Pb2SeTe in Imma / HSE06 / calculated widest gap near the Fermi level: 0.594 eV / calculated gap between filled and empty levels: 0.594 eV [expt.: PbSe0.5Te0.5 (alloy, Fm-3m): band gap 0.3 eV (300 K, optical gap)]
cubic zinc peroxide, Mg substitutional on Zn (MgZn), dopant: Mg, 12.5% / mBJ / calculated widest gap near the Fermi level: 4.952 eV / calculated gap between filled and empty levels: 4.952 eV [expt.: ZnO2 (Pa-3): band gap 4.6 eV (nanostructure, optical absorption)]
Li2PtF6 in P42/mnm, neutral F vacancy (site 1 of 2), 36-atom cell / r²SCAN / calculated widest gap near the Fermi level: 1.777 eV / calculated gap between filled and empty levels: 1.777 eV
Al3PAs2 in Pm, Sb substituting for P (site 1 of 2), 1 in 8 / r²SCAN / calculated widest gap near the Fermi level: 1.689 eV / calculated gap between filled and empty levels: 1.689 eV
potassium pentavanadate (K₃V₅O₁₄) in P31m, Sn substitutional on vanadium (Sn_V) (4-fold site), substituted fraction x = 1/10 / PBEsol / calculated widest gap near the Fermi level: 1.948 eV / calculated gap between filled and empty levels: 0.000 eV
HfSi2C3 in P3m1 / DD-RSH-CAM / calculated widest gap near the Fermi level: 1.745 eV / calculated gap between filled and empty levels: 1.745 eV
K4CdBi2 in R-3m, neutral Bi vacancy, 28-atom cell / r2SCAN+D4 / calculated widest gap near the Fermi level: 1.026 eV / calculated gap between filled and empty levels: 0.000 eV
thortveitite-type yttrium disilicate, Pd substitutional on Y (PdY), substituted fraction x = 1/6 / CAM-B3LYP (remark: doubtful) / calculated widest gap near the Fermi level: 5.697 eV
AgRhGeS₄ in Imma, neutral Ge monovacancy (VGe), supercell size: 28 atoms / r²SCAN (remark: doubtful: the moment doesn't fit the electron count, so bands are partly filled on this k-mesh) / calculated widest gap near the Fermi level: 0.406 eV / calculated gap between filled and empty levels: 0.000 eV
BaSc₂O₄ in I4₁/amd / r2SCAN0 / calculated widest gap near the Fermi level: 5.950 eV / calculated gap between filled and empty levels: 5.950 eV
Y2Se3 in C2/m / SCAN+rVV10 / calculated widest gap near the Fermi level: 1.633 eV / calculated gap between filled and empty levels: 1.633 eV
MgZn₅S₅Te in P3m1, I substitutional on S (IS) (site 5 of 5), substituted fraction x = 1/15 / SCAN+rVV10 / calculated widest gap near the Fermi level: 0.438 eV / calculated gap between filled and empty levels: 0.000 eV
Ca₄Al₅NiO₁₃ in P1, long dopant–dopant distance / DD-RSH-CAM / calculated widest gap near the Fermi level: 7.455 eV / calculated gap between filled and empty levels: 7.455 eV / net spin moment of the cell: 6 μB / largest spin moment on one atom: 2.444 μB
Ba₃YSb₃ in C2/c, neutral Y monovacancy (VY), supercell size: 28 atoms / HSE06 / calculated widest gap near the Fermi level: 0.832 eV / calculated gap between filled and empty levels: 0.000 eV
ordered InTe₀.₅S₀.₅, P substitutional on S (PS) in a sheet, substituted fraction x = 1/9 / HSE06 (remark: doubtful) / calculated widest gap near the Fermi level: 0.829 eV
germanium diselenide (GeSe₂) in I4̄2d, Nb substitutional on Ge (NbGe), substituted fraction x = 1/10 / HSE06 / calculated widest gap near the Fermi level: 1.364 eV / calculated gap between filled and empty levels: 1.364 eV / net spin moment of the cell: 1 μB / largest spin moment on one atom: 0.627 μB [expt.: undoped GeSe2 (P21/c): band gap 2.74 eV (at an unstated temperature)]